Calculated properties

ZrTiSn in I4/mmm; GAM (remark: doubtful: it includes the strain energy of another functional's geometry); E_form -0.36 eV atom⁻¹
Si2C (disilicon carbide) in I-4m2, neutral silicon monovacancy (V_Si) (next to 2 C), 54 atoms/cell; DFT (LDA); near-Fermi-level density of states (DOS, window half-width ≈ 0.4 eV) 0.124 states/eV per atom
Rh3Ga5 in P-1, gallium-site aluminum (Al_Ga) (site 2 of 5), on 1 of 20 sublattice sites; DFT-PBEsol; near-Fermi-level density of states (DOS, window half-width ≈ 0.4 eV) 0.293 states/eV per atom
Au3Ag3Ga in P63/m, gallium-site germanium (Ge_Ga), on 1 of 4 sublattice sites; r2SCAN+SOC (remark: doubtful: it includes the strain energy of another functional's geometry); ΔE_sub 0.65 eV
SnAsTe3 in P21/m; SevenNet-l3i5 (machine-learned potential) (remark: doubtful: it relaxed to a cell whose proportions differ from the given one's by over 8%); atomic volume 33.3 Å3/atom
SnS (tin monosulfide) in P212121, (0 1 0) face, 8.9 Å thin film; HISS; electron affinity (EA) 3.49 eV [expt.: SnS (Pnma): electron affinity 3.65 eV (single crystal, 300 K, XPS and IPES)]
Hf2Ge in I4/mcm; hybrid DFT (HSE06) (remark: doubtful: it includes the strain energy of another functional's geometry); E_form -0.75 eV atom⁻¹
(11-20) VNiGa surface in P63/mmc, 8.2 Å thin film; HSEsol+SOC; calculated energy band gap 0.00 eV
CsRbTe3 in Cmc21; hybrid DFT (HSE06); calculated Eg (direct) 1.416 eV
V2Se in P4/nmm; PBEsol+DMFT; long-time d-shell moment in the paramagnet (maximum over sites) 0.260 μB; largest instantaneous d-shell magnetic moment 1.903 μB; effective mass enhancement 1.303
MoRu2Al in P4/mmm; DFT (r2SCAN); a 2.976 angstrom; length of lattice vector c 6.278 angstrom; ρ 9.707 g/cm^3; mean NN distance 2.605 angstrom; minimum nearest-neighbour distance 2.584 angstrom
B2TeSeS2 in P-1; DFT (r2SCAN); average electronic part of the relative permittivity 4.539; isotropically averaged refractive index n(λ → ∞) 2.131
TaIr7 in Fm-3m, neutral iridium monovacancy (V_Ir) (next to 10 Ir and 2 Ta), 32-atom host supercell, Ta-rich regime; PET-OMat-S (machine-learned potential); energy of formation 1.93 eV
IrCuAl2 in Fm-3m, neutral Cu-on-Al antisite, 32-atom cell, from the pure elements; optB88-vdW (remark: doubtful: it includes the strain energy of another functional's geometry); energy of formation 0.75 eV
HfAgZn in I4mm; DFT (r2SCAN); a 3.097 angstrom; length of lattice vector c 10.92 angstrom; ρ 11.15 g/cm^3; mean NN distance 2.759 angstrom; minimum nearest-neighbour distance 2.715 angstrom
h-yttrium indium oxide; hybrid DFT (HSE06); calculated widest band gap in the vicinity of the Fermi level 3.581 eV; calculated highest occupied to lowest unoccupied eigenvalue gap 3.581 eV [expt.: band gap 3.8 eV (powder, diffuse reflectance edge)]
(1 1 1) Ir6Al2B surface in Fm-3m, 13.6 Å thin film; PET-OMAD-S (machine-learned potential); specific surface energy 2.18 J/m2
Sr3SSe2 in P-3m1; vdW-DF3-opt1; calculated energy band gap 2.21 eV
HoCuS2 in Pnma; hybrid DFT (HSE06) (remark: not the ground state); maximum site-projected spin moment 3.992 μB
ordered Sn0.25Ge0.75 in Pmm2, neutral tin monovacancy (V_Sn), 32 atoms/cell; N12; calculated highest occupied to lowest unoccupied eigenvalue gap 0.000 eV
spinel ZnGa2O4 in Fd-3m, Re substituting for Zn, 1 in 4; PET-OMat-S (machine-learned potential); ΔE_sub 6.16 eV
BaCaGeS4 in P21/m, sulfur-site bromine (Br_S) (site 1 of 3), on 1 of 16 sublattice sites; DFT (r2SCAN); ΔE_sub 0.61 eV
Sc2Pt3CuSi4 in P-4m2; rev-vdW-DF2; near-Fermi-level density of states (DOS, window half-width ≈ 0.4 eV) 0.454 states/eV per atom
antiperovskite Y3AlC, aluminum-site zinc (Zn_Al), on 1 of 8 sublattice sites; DFT-PBEsol (remark: doubtful); total spin magnetic moment of the cell 0.400 μB; maximum site-projected spin moment 0.077 μB